Simulation summary

AuK₂As [Cmcm] by DFT-PBEsol → lattice constant a 9.914 Å, unit-cell parameter b 7.546 Å, unit-cell edge length c 6.160 Å, density 5.046 g cm⁻³, mean nearest-neighbour distance 2.919 Å, shortest center-to-vertex distance in the Au coordination polyhedron 2.494 Å
TcN [Pm3̄m] by DFT-PBE → lattice constant a 4.031 Å, density 8.509 g cm⁻³, mean nearest-neighbour distance 2.016 Å, shortest center-to-vertex distance in the Tc coordination polyhedron 2.016 Å, longest Tc–X distance (X = first-shell neighbor) 2.016 Å
defect chalcopyrite Ga₂CdSe₄ [I4̄], +3% equibiaxial strain in (001) by DFT-r2SCAN → lattice constant a 5.988 Å, unit-cell edge length c 10.42 Å, density 5.046 g cm⁻³, mean nearest-neighbour distance 2.461 Å, shortest center-to-vertex distance in the Ga coordination polyhedron 2.422 Å, longest Ga–X distance (X = first-shell neighbor) 2.429 Å; vs measured: unstrained Ga2CdSe4 (I-4): a = 5.742, c = 10.73 Å; unstrained Ga2CdSe4 (defect chalcopyrite, I-4): density = 5.32 g/cm³
AlScIn₄N₆ [P3m1] by DFT-PBEsol → lattice constant a 3.456 Å, unit-cell edge length c 16.72 Å, density 5.909 g cm⁻³, mean nearest-neighbour distance 2.070 Å, shortest center-to-vertex distance in the In coordination polyhedron 2.127 Å, longest In–X distance (X = first-shell neighbor) 2.189 Å
Ni₃CoGe₂Si₂ [P4mm] by DFT-PBEsol → lattice constant a 4.481 Å, unit-cell edge length c 4.756 Å, density 7.590 g cm⁻³, mean nearest-neighbour distance 2.351 Å
Co₃PbYO₇ [Cm] by PBE+U → lattice constant a 11.13 Å, unit-cell parameter b 11.39 Å, unit-cell edge length c 5.308 Å, cell angle beta (conventional cell) 90.40 °
Pb₂SbNbO₆ [Pmm2] by rev-vdW-DF2 → lattice constant a 3.967 Å, unit-cell parameter b 8.024 Å, unit-cell edge length c 5.113 Å, density 7.398 g cm⁻³, mean nearest-neighbour distance 2.063 Å
SnZrHfSe₆ [P3m1] by PBE+D3(BJ) → lattice constant a 3.764 Å, unit-cell edge length c 18.21 Å, density 6.407 g cm⁻³, mean nearest-neighbour distance 2.692 Å
V₂Hf₃Se₈Te₂ [P3m1], ε_[11̄00] = +1.5%, uniaxial by PBE+D3(BJ) → lattice constant a 3.662 Å, unit-cell edge length c 30.01 Å, density 7.333 g cm⁻³, mean nearest-neighbour distance 2.626 Å, shortest center-to-vertex distance in the V coordination polyhedron 2.532 Å, longest V–X distance (X = first-shell neighbor) 2.560 Å
Cd3SSe2 [I-4m2] by DFT-PBE → lattice constant a 4.324 Å, unit-cell edge length c 18.31 Å, density 5.115 g cm⁻³, mean nearest-neighbour distance 2.633 Å
TiTaNbRu3 [Pmm2], at 4 GPa by DFT-PBEsol → lattice constant a 3.035 Å, unit-cell parameter b 6.070 Å, unit-cell edge length c 9.646 Å, density 11.68 g cm⁻³, mean nearest-neighbour distance 2.641 Å, shortest center-to-vertex distance in the Nb coordination polyhedron 2.633 Å
Al₄In₄P₄Sb₃As [R3m], -0.5% equibiaxial strain in (0001) by DFT-PBE → lattice constant a 8.493 Å, unit-cell edge length c 20.85 Å, density 4.327 g cm⁻³, mean nearest-neighbour distance 2.488 Å, shortest center-to-vertex distance in the Sb coordination polyhedron 2.630 Å, longest Sb–X distance (X = first-shell neighbor) 2.824 Å
K2TaNbO6 [P4/mmm] by DFT-PBEsol → lattice constant a 3.988 Å, unit-cell edge length c 7.977 Å, density 5.864 g cm⁻³, mean nearest-neighbour distance 2.157 Å, shortest center-to-vertex distance in the Nb coordination polyhedron 1.992 Å, longest Nb–X distance (X = first-shell neighbor) 1.994 Å
ZrHfO₄ [P4̄m2] by DFT-PBE → lattice constant a 3.605 Å, unit-cell edge length c 5.255 Å, density 8.113 g cm⁻³, mean nearest-neighbour distance 2.072 Å, shortest center-to-vertex distance in the Zr coordination polyhedron 2.077 Å, longest Zr–X distance (X = first-shell neighbor) 2.077 Å
AlFeLa₂O₆ [R3̄], -1.6% equibiaxial strain in (0001) by DFT-PBEsol → lattice constant a 5.277 Å, unit-cell edge length c 13.15 Å, density 7.170 g cm⁻³, mean nearest-neighbour distance 1.994 Å, shortest center-to-vertex distance in the Al coordination polyhedron 1.871 Å, longest Al–X distance (X = first-shell neighbor) 1.871 Å
SnGe3S2Se2 [Imm2], at 2 GPa by DFT-PBE → lattice constant a 5.603 Å, unit-cell parameter b 5.638 Å, unit-cell edge length c 11.31 Å, density 5.192 g cm⁻³, mean nearest-neighbour distance 2.620 Å, shortest center-to-vertex distance in the S coordination polyhedron 2.456 Å
AuLuGe [P6₃mc], ε_[0001] = -0.5%, uniaxial by DFT-PBE → lattice constant a 4.452 Å, unit-cell edge length c 7.135 Å, density 12.05 g cm⁻³, mean nearest-neighbour distance 2.751 Å, shortest center-to-vertex distance in the Lu coordination polyhedron 2.944 Å, longest Lu–X distance (X = first-shell neighbor) 3.567 Å; vs measured: unstrained AuLuGe (P63mc): a = 4.378, c = 7.114 Å (X-ray diffraction)
AlAgRuTa [F4̄3m] by DFT-PBE → lattice constant a 6.351 Å, density 10.81 g cm⁻³, mean nearest-neighbour distance 2.750 Å
AlTa₈TiC₆ [P6̄m2] by DFT-PBEsol → lattice constant a 3.103 Å, unit-cell edge length c 24.51 Å, density 12.95 g cm⁻³, mean nearest-neighbour distance 2.274 Å
AlB₃N₂P₂ [Pmm2] by rVV10 → lattice constant a 2.818 Å, unit-cell parameter b 6.926 Å, unit-cell edge length c 5.628 Å, density 2.258 g cm⁻³, mean nearest-neighbour distance 1.636 Å
PtMnLa₃Pr [I4̄m2] by DFT-PBE → lattice constant a 10.09 Å, unit-cell edge length c 14.13 Å
PNbS₄ [I4̄], +2% equibiaxial strain in (001) by DFT-PBEsol → lattice constant a 5.700 Å, unit-cell edge length c 9.262 Å, density 2.783 g cm⁻³, mean nearest-neighbour distance 2.164 Å, shortest center-to-vertex distance in the P coordination polyhedron 2.134 Å, longest P–X distance (X = first-shell neighbor) 2.134 Å
Na₃BrI₂ [P3̄m1], +1% equibiaxial strain in (0001) by DFT-PBE → lattice constant a 4.540 Å, unit-cell edge length c 10.91 Å, density 3.433 g cm⁻³, mean nearest-neighbour distance 3.168 Å, shortest center-to-vertex distance in the I coordination polyhedron 3.239 Å, longest I–X distance (X = first-shell neighbor) 3.240 Å
Nb₂TaAsO₁₀ [Pm], under an applied pressure of 2.5 GPa by DFT-PBE → lattice constant a 4.887 Å, unit-cell parameter b 3.426 Å, unit-cell edge length c 12.29 Å, density 4.859 g cm⁻³, mean nearest-neighbour distance 1.836 Å, shortest center-to-vertex distance in the O coordination polyhedron 1.712 Å